Calculated properties

CdZn4STe4 in I-4 | PBE0-1/3 | bulk elastic modulus: 52 GPa
HfZrV2Sn2 in Cmcm | LDA | electronic density of states near the Fermi level (within about 0.4 eV): 0.749 states/eV per atom
Zr4InN2S in P-6m2 | r²SCAN+D3(BJ)-ATM | average volume per atom: 16.1 Å3/atom
Ba2Al2O5 in I-42m | r2SCAN | volumetric mass density: 5.231 g/cm3 | average nearest-neighbor distance: 1.952 Å | lattice constant a: 5.621 Å | c: 8.212 Å | mean Al–neighbor distance (5 nearest neighbors): 1.985 Å
BaCa4Cd in P4/mmm | HSE06 | average volume per atom: 42.0 Å3/atom
copper silver gallium bromide CuAgGa2Br8 in C2 | B3PW91 | calculated band-gap energy: 3.73 eV
calcium platinum nickel nitride Ca2PtNiN in P4/mmm | r2SCAN | average volume per atom: 17.3 Å3/atom
cobalt manganese nickel boride Co2MnNiB2 in Fmm2 | PBEsol | speed of sound (longitudinal, polycrystalline): 6.991 km/s | polycrystalline transverse sound velocity: 3.680 km/s | Debye characteristic temperature from elastic data: 596.8 K
LiLuSiCO6 in R3 | r²SCAN+D3(BJ)-ATM (remark: doubtful) | average electron effective mass: 0.97 m₀
Ta-Ni-Co compound Ta4NiCo in I422, uniaxially strained by +1.5% along [001] | LDA | electronic density of states near the Fermi level (within about 0.2 eV): 0.937 states/eV per atom | strain energy E_s: 3.281 meV per atom | σ_uniaxial (tensile > 0): 4.780 GPa
potassium cadmium arsenide K4CdAs2 in R-3m | WC | harmonic mean of the directional hole effective masses: 1.788 m₀
cubic perovskite KMgF3 | PBEsol | bulk elastic modulus: 73 GPa; vs expt.: bulk modulus = 75 GPa (cubic perovskite, adiabatic)
MgGeSb2O8 in C2/m | r²SCAN+rVV10 | average volume per atom: 12.2 Å3/atom
In4Al3N6As in R3m | PBEsol | ΔH_f: -0.35 eV per atom
nickel silicide NiSi in P4/nmm | PBEsol | average volume per atom: 11.3 Å3/atom; vs expt.: NiSi (Pnma): volume = 12.09 Å³/atom (diffraction)
SnGe5C2 in R3m, (0001) biaxial strain, ε = -1.5% | PBEsol | average volume per atom: 18.1 Å3/atom
W3Mo3Ru2 in P-4m2 | PET-OMat-S (machine-learned potential) | lowest optical phonon frequency at Γ (imaginary shown as negative): 80.80 cm-1
In2AsN in P4/mmm, at 4 GPa | HSE06 | calculated band-gap energy: 0.00 eV
Ba-Cu-Sn compound BaCuSn3 in I4mm, (100) biaxial strain, ε = -0.5% | r²SCAN+SOC | electronic density of states near the Fermi level (within about 0.2 eV): 0.243 states/eV per atom
In2Al4AsP3Sb2 in C2 | HSE06 | average volume per atom: 25.2 Å3/atom
Hf3S5Se in Cm | r²SCAN+D3(BJ) | average volume per atom: 22.9 Å3/atom
magnesium zinc oxide Mg3ZnO4 in P3m1 | r2SCAN | isotropic average of the lattice thermal conductivity tensor at 300 K: 41.44 W m-1 K-1 | lattice contribution to the thermal conductivity normal to the c axis at 300 K: 51.85 W m-1 K-1 | κ_L,c(300 K): 20.63 W m-1 K-1 | orientation-averaged phonon thermal conductivity at 300 K for isotopically pure material: 45.17 W m-1 K-1
Ge2Sn7C in R3m | r2SCAN | average volume per atom: 28.8 Å3/atom
strontium calcium iridium germanide SrCaIr4Ge4 in Cmmm, (001) biaxial strain, ε = +1% | r2SCAN (remark: without LO-TO splitting) | ω_max(Γ): 252 cm-1
Hg2Zn4S5Se in R3m | CAM-B3LYP | elastic stiffness constant C33: 134.9 GPa | elastic stiffness constant C44: 26.20 GPa | Poisson's ratio (Hill): 0.314 | speed of sound (longitudinal, polycrystalline): 4.407 km/s | polycrystalline transverse sound velocity: 2.297 km/s | Debye characteristic temperature from elastic data: 271.0 K
A15 Mo3Pt in Pm-3n | r²SCAN+rVV10 | ΔH_f: -0.10 eV per atom
zinc-blende InP in F-43m, +1.8% shear strain between [001] and [110] | HSE06 (remark: without LO-TO splitting) | ω_max(Γ): 302 cm-1; vs expt.: unstrained InP (zinc blende (B3), F-43m): highest zone-centre phonon = 306.9 cm⁻¹ (confocal micro-Raman)
FrRbAg2TeSe in C2/m | SG4 | largest normal-mode wavenumber at the simulation cell's Brillouin-zone center: 166.0 cm-1
Co-Ni-Al compound Co2NiAl in P4/mmm, uniaxially strained by -2% along [110] | r2SCAN | lowest optical phonon frequency at Γ (imaginary shown as negative): 183.4 cm-1
GaAlB3N5 in R3m | PBEsol | bulk elastic modulus: 271 GPa
Ga3AlAsBi3 in Pmm2 | TPSS | electronic density of states near the Fermi level (within about 0.2 eV): 0.052 states/eV per atom
CrRh2Sn in I4/mmm | rev-vdW-DF2+SOC | net magnetization: 0.00 μB per atom